crystal, symmetry, system, functional, remark, result, measured
niobium oxide (Nb2O5), Pmm2, (010) in-plane biaxial strain of -0.8%, PET-OMat-S (machine-learned potential), -, atomic volume 12.9 Å³/atom, unstrained Nb2O5 (C2/c): volume 11.91 Å³/atom (diffraction)
Na4ReN2S, P4/mmm, -, MACE-MPA-0 (machine-learned potential), without LO-TO splitting, maximum zone-center phonon frequency (no LO-TO splitting) 528 cm⁻¹, -
CdAlInTe4, I-4, -, LDA, -, harmonic mean of the directional hole effective masses 0.215 mₑ, -
europium copper oxide (Eu2CuO4), I4/mmm, -, PW91, -, total magnetic moment per atom 1.69 μB/atom, -
Ca2Hf2GeCl5, Immm, -, PBEsol, -, formation energy -1.56 eV/atom, -
half-Heusler TiCoSb, F-43m, -, r²SCAN, without LO-TO splitting, maximum zone-center phonon frequency (no LO-TO splitting) 261 cm⁻¹, "highest zone-centre phonon 264 cm⁻¹ (half-Heusler, 300 K, Raman spectroscopy)"
intermetallic Co2HfV2, I4/mmm, -, MACE-MPA-0 (machine-learned potential), without LO-TO splitting, maximum zone-center phonon frequency (no LO-TO splitting) 253 cm⁻¹, -
In3P2As, P3m1, (0001) in-plane biaxial strain of +1%, PBE+D3, doubtful: the gap is so narrow that the bands may be crossed or inverted, calculated band gap Eg 0.06 eV, -
4H-ZnS, -, -, WC, -, "calculated direct gap Eg,dir 2.018 eV", band gap 3.85 eV (4H)
intermetallic AgCu3In2, Amm2, (001) in-plane biaxial strain of +2.4%, MACE-MPA-0 (machine-learned potential), -, atomic volume 16.8 Å³/atom, -
β-cristobalite SiO2, Fd-3m, at p = 4.5 GPa, PBE, -, unit cell dimension a 7.392 Å; density 1.976 g cm⁻³; average nearest-neighbour interatomic distance 1.600 Å; shortest bond length from O to its first coordination sphere 1.600 Å; longest O–neighbour distance in the first coordination sphere 1.600 Å; relative volume variation -2.895 %, "SiO2 (β-cristobalite, Fd-3m) at ambient pressure: a = 7.12 Å (pseudocubic), density 2.2 g/cm³"
NbMoS3Se, P3m1, at p = 2 GPa, r²SCAN, -, D(E) averaged from about 0.2 eV below to about 0.2 eV above EF 0.436 states/eV per atom, -
Na3Cl2Br, I4/mmm, +2% biaxial strain in the (110) plane, PW91, without LO-TO splitting, maximum zone-center phonon frequency (no LO-TO splitting) 185 cm⁻¹, -
barium cadmium phosphide (BaCd2P2), P-3m1, -, PBE, without LO-TO splitting, maximum zone-center phonon frequency (no LO-TO splitting) 244 cm⁻¹, "highest zone-centre phonon 262 cm⁻¹ (powder, Raman)"
NaLaO2, R-3m, -, PBEsol, -, density 5.065 g cm⁻³; average nearest-neighbour interatomic distance 2.472 Å; unit cell dimension a 3.645 Å; unit-cell edge length c 16.57 Å; mean bond length between the La site and its 6 nearest neighbours 2.422 Å, -
B1 YN, -, -, r²SCAN+rVV10, -, isotropic shear modulus μ (Hill approximation) 130.8 GPa; Young's modulus E in the Hill approximation 313.5 GPa; elastic modulus C11 345.8 GPa; elastic modulus C12 86.57 GPa; elastic modulus C44 131.7 GPa, -
TaNbSe2Te2, P3m1, -, PBE+D3(BJ), -, density 8.083 g cm⁻³; average nearest-neighbour interatomic distance 2.658 Å; unit cell dimension a 3.531 Å; unit-cell edge length c 13.07 Å; mean bond length between the Ta site and its 6 nearest neighbours 2.695 Å, -
Sn3PtS7Se, R3m, -0.5% uniaxial strain along [0001], PBEsol, -, harmonic mean of the directional hole effective masses 0.860 mₑ; strain energy Es 0.172 meV/atom; uniaxial stress σ (positive in tension) -0.481 GPa, -
cadmium magnesium zinc telluride (CdMg2ZnTe4), P-42m, [100] axis strained uniaxially by +2%, HSE06@PBE, -, calculated band gap Eg 2.29 eV, -
manganese tin molybdenum oxide (Mn2SnMoO7), Cm, -, PBE, -, effective mass of electrons 1.64 mₑ, -
ScHO2, Cmc21, at p = 2 GPa, r²SCAN+D3(BJ), doubtful, effective mass of electrons 1.69 mₑ, -
Sn2GeSi7, R3m, (0001) in-plane biaxial strain of +1.5%, r²SCAN, -, "D(E) averaged from about 0.2 eV below to about 0.2 eV above EF 0.037 states/eV per atom; strain energy Es 5.494 meV/atom; average in-plane normal stress (+ tensile, − compressive) 2.536 GPa", -
niobium tungsten molybdenum sulfide (NbW2MoS8), Pmm2, -, r²SCAN+rVV10, doubtful: it includes the strain energy of another functional's geometry, formation energy -1.07 eV/atom, -
Y2GeSiO7, Cm, "uniaxial [001] strain of +2%, laterally clamped", PBEsol, -, average nearest-neighbour interatomic distance 1.790 Å; shortest bond length from Y to its first coordination sphere 2.214 Å; longest Y–neighbour distance in the first coordination sphere 2.339 Å, -
AlHfN2F, P-6m2, -, PET-MAD-S 1.6 (machine-learned potential), without LO-TO splitting, maximum zone-center phonon frequency (no LO-TO splitting) 871 cm⁻¹, -
Ca2Hf2SiCl5, Immm, on the lattice of Sr2Hf2SiCl5, PBEsol, -, average nearest-neighbour interatomic distance 2.644 Å; mean bond length between the Ca site and its 7 nearest neighbours 2.906 Å, -
magnesium mercury telluride (Mg4HgTe5), Imm2, -, PET-MAD-S 1.6+D3(BJ) (machine-learned potential), without LO-TO splitting, maximum zone-center phonon frequency (no LO-TO splitting) 283 cm⁻¹, -
cadmium mercury zinc sulfide (CdHgZn2S4), P3m1, -, SevenNet-0 (machine-learned potential), -, formation energy -0.56 eV/atom, -
Ga2NAs, P3m1, -, revPBE, -, D(E) averaged from about 0.2 eV below to about 0.2 eV above EF 0.146 states/eV per atom, -
intermetallic IrNi, P4/mmm, -, r²SCAN, -, elastic modulus C13 243.1 GPa; elastic modulus C33 364.0 GPa; elastic modulus C44 201.8 GPa; Voigt-Reuss-Hill Poisson ratio ν_VRH 0.296; longitudinal wave velocity of the polycrystalline aggregate 5.401 km/s; transverse sound velocity vt of the polycrystalline aggregate 2.907 km/s, -
Ir, -, -, SCAN, -, atomic volume 13.6 Å³/atom, volume 14.15 Å³/atom (diffraction)
Zn4PTe2Br, Pmm2, -, PET-MAD-S 1.6 (machine-learned potential), without LO-TO splitting, maximum zone-center phonon frequency (no LO-TO splitting) 363 cm⁻¹, -